We ran r2SCAN+rVV10 on Al$_{2}$BaSb$_{2}$ [P6$_{3}$/mmc] and found that its volume is 31.5 Å³/atom. We ran r2SCAN meta-GGA on a (211)-oriented Mn$_{3}$Os$_{4}$Si surface [Im$\bar{3}$m] and found that its work function is 4.51 eV. When β-Mg$_{2}$O$_{7}$P$_{2}$ (spin polarisation off) is calculated with r2SCAN+U, the volume is 10.7 Å³/atom. Measurements on Mg2O7P2 (C2/m) find a volume of 10.69 Å³/atom (diffraction). When As$_{2}$Ga$_{2}$S$_{2}$Yb$_{3}$ [R$\bar{3}$m] is calculated with HSE06 hybrid DFT, the calculated least direct gap is 1.27 eV. We ran r2SCAN meta-GGA on CuAu-I In$_{0.5}$Al$_{0.5}$As and found that its formation energy is -0.49 eV/atom. When ordered In$_{0.5}$Ga$_{0.5}$Sb [Pna2$_{1}$] is calculated with the study of doping limits (r2SCAN, against HSE06's band edges), the p-type doping limit above the valence-band top is -0.80 eV and the n-type doping limit below the conduction-band bottom is -0.53 eV. When AgIn$_{15}$O$_{56}$Sn$_{16}$ [R$\bar{3}$] is calculated with r2SCAN meta-GGA, the formation energy is -1.72 eV/atom. We ran r2SCAN meta-GGA on NaCuAl2S4 [Pmn21] and found that its calculated band gap is 2.34 eV. We ran r2SCAN meta-GGA on As$_{4}$Ga$_{2}$SiZn [I$\bar{4}$2m] and found that its hole mass in the heaviest direction is 0.39 mₑ, its holes' distance to the next band at their edge is 0.07 eV, its holes' least distance to the next band, among the states near their edge is 0.00 eV and its distance from the holes' edge to the other spin's is 0.00 eV. We ran r2SCAN meta-GGA on FLa$_{15}$O$_{15}$S$_{8}$Se$_{4}$Tc [Pm] (remark: the magnetic order is undecided) and found that its largest atomic moment is 3.16 μB, its magnetisation is 0.07 T and its lead of parallel spins over the best other order is -1 meV per magnetic atom. We ran r2SCAN meta-GGA on Mn$_{4}$Po$_{3}$Se [I$\bar{4}$2m] and found that its largest atomic moment is 4.28 μB, its magnetisation is 0.00 T and its lead of parallel spins over the best other order is -89 meV per magnetic atom. We ran r2SCAN+rVV10 on Li6Rh4Pt8Ge3Si3 [P-3m1] and found that its formation energy is -0.48 eV/atom. When the (112) surface of AgMg2GaS4 [I-42m] is calculated with r2SCAN meta-GGA, the surface energy is 0.75 J/m2. We ran r2SCAN meta-GGA on a (311)-oriented cubic Laves phase W$_{2}$Zr surface and found that its surface energy is 3.11 J/m2. When N$_{6}$Si$_{2}$Ti$_{3}$ [R$\bar{3}$m] is calculated with r2SCAN meta-GGA, the density is 4.24 g/cm³, the energy above competing phases is 91 meV/atom, the cohesive energy is 6.27 eV/atom and the states at Fermi level is 0.23 per eV per atom. We ran r2SCAN+rVV10 on NaBiTeS [R3m] and found that its shear modulus is 22 GPa and its Young's modulus is 56 GPa. When Al$_{2}$CS [Pm] is calculated with r2SCAN meta-GGA, the net magnetic moment is 0.00 μB/atom. We ran HSE06 hybrid DFT on AuBa$_{4}$BiGa$_{6}$S$_{6}$Se$_{10}$ [Pm] and found that its calculated least direct gap is 0.85 eV. We ran r2SCAN meta-GGA on a (011)-oriented AlGd surface [Pbcm] and found that its work function is 3.30 eV. We ran r2SCAN meta-GGA on La2Bi4Sn6O21 [Fdd2] and found that its density is 7.78 g/cm³, its energy above competing phases is -1 meV/atom and its cohesive energy is 4.94 eV/atom. We ran DFT (PBEsol) on Al$_{5}$GeP$_{4}$ [I$\bar{4}$] and found that its density is 2.61 g/cm³, its energy above competing phases is 119 meV/atom and its states at Fermi level is 0.51 per eV per atom. We ran r2SCAN meta-GGA on C$_{6}$Sc$_{6}$U [R$\bar{3}$] and found that its bulk modulus is 132 GPa. When a (010)-oriented IrLaNd$_{2}$ surface [Pnma] is calculated with RPBE, the adsorption energy of O by RPBE is -2.84 eV, the adsorption energy of N by RPBE is -1.79 eV and the adsorption energy of N less that of O by RPBE is 1.05 eV. We ran r2SCAN+rVV10 on LiNSn [P6$_{3}$mc] and found that its volume is 15.0 Å³/atom.